DFT results

| compound | space group | case | lab value | theory | result |
|---|---|---|---|---|---|
| SrReRhSi₂ | P4/nmm | - | - | DFT-r2SCAN | net moment 0.00 μB per atom |
| NiAlF₆ | P2₁/c | - | - | DFT-HSE06 | narrowing of the HSE06 gap on aligning the spins 0.01 eV; HSE06 gap with parallel spins 2.96 eV |
| NdCd | Pm3̄m | - | - | DFT-r2SCAN | density of Nd d states at the Fermi level 1.41 per eV per Nd atom |
| Fe(SCN)₂ | C2/m | - | - | DFT-HSE06 | computed least direct gap 3.00 eV |
| RaO₂ | I4/mmm | - | - | DFT-r2SCAN | energy of formation -1.97 eV per atom |
| MgMnO2 | P4/mmm | - | - | r2SCAN+U | energy of formation -2.47 eV per atom |
| Tl₂Bi₂CuO₅ | P4 | - | - | r2SCAN+rVV10 | largest atomic moment 0.62 μB; magnetisation 0.00 T; lead of parallel spins over the best other order -5.9 meV per magnetic atom |
| CrF₂ | Pbca | - | - | r2SCAN+U | net moment 1.33 μB per atom |
| (PCl4)(Cl2)(Br3) | P1 | - | - | r2SCAN+D4 | net moment 0.00 μB per atom |
| Cs₂La₃YCl₁₄ | P2₁/m | - | - | r2SCAN+rVV10 | energy of formation -2.74 eV per atom |
| EuAlHO₂ | P4/mmm | - | - | r2SCAN+U, with Eu²⁺ and U = 5 eV | position of the lowest empty 4f level by r2SCAN+U 11.7 eV; position of the highest filled 4f level by r2SCAN+U 1.5 eV |
| BiO(PO₄) | C2/c | - | - | DFT-r2SCAN | computed band gap 1.55 eV |
| CaTh₆Pt₃ | P6₃mc | ISPIN = 1 | - | DFT-r2SCAN | density 11.63 g/cm³; cohesive energy 6.20 eV/atom; states at Fermi level 1.074 per eV per atom |
| Ra₂BaMoO₆ | I4/m | - | - | DFT-r2SCAN | density 7.45 g/cm³; cohesive energy 5.49 eV/atom |
| Ca₂RhH₅ | P4/nmm | - | - | DFT-r2SCAN | Bader charge of H -0.48 e |
| CuNbS₃ | C2/m | - | - | r2SCAN+rVV10 | density 4.29 g/cm³; energy above competing phases 44 meV/atom; cohesive energy 4.88 eV/atom |
| YPd₅Au₂ | P4/mmm | - | - | DFT-r2SCAN | centre of the filled Au d states -3.99 eV |
| BeSe | P4₂/mnm | - | - | HSEsol | net moment 0.00 μB per atom |
| Li₂BeTiO₄ | Pc | - | - | G0W0@r2SCAN | least direct gap by G0W0 from r2SCAN 7.83 eV; excess of the least direct gap over the band gap by G0W0 from r2SCAN 0.08 eV |
| CsInBiSb | Pc | temperature: 300, doping: 20 | - | a constant relaxation time in r2SCAN | Seebeck coefficient with 10²⁰ electrons per cm³ at 300 K from the bands alone -92 μV/K; Seebeck coefficient with 10²⁰ holes per cm³ at 300 K from the bands alone 85 μV/K |
| tetradymite (Bi2Te2S) | R-3m | - | band gap = 0.22 eV (polycrystal, from the Seebeck coefficient against temperature) | DFT-HSE06 | computed least direct gap 0.84 eV |
| ScRe₂Si₂ | Pmmn | - | - | DFT-r2SCAN | energy of formation -0.27 eV per atom |
| Sb₂TeSe₂ | R3m | - | - | DFT-HSE06 | computed least direct gap 0.68 eV |
| Ce₂CdSb₄ | P4̄m2 | - | - | DFT-r2SCAN | net moment 0.00 μB per atom |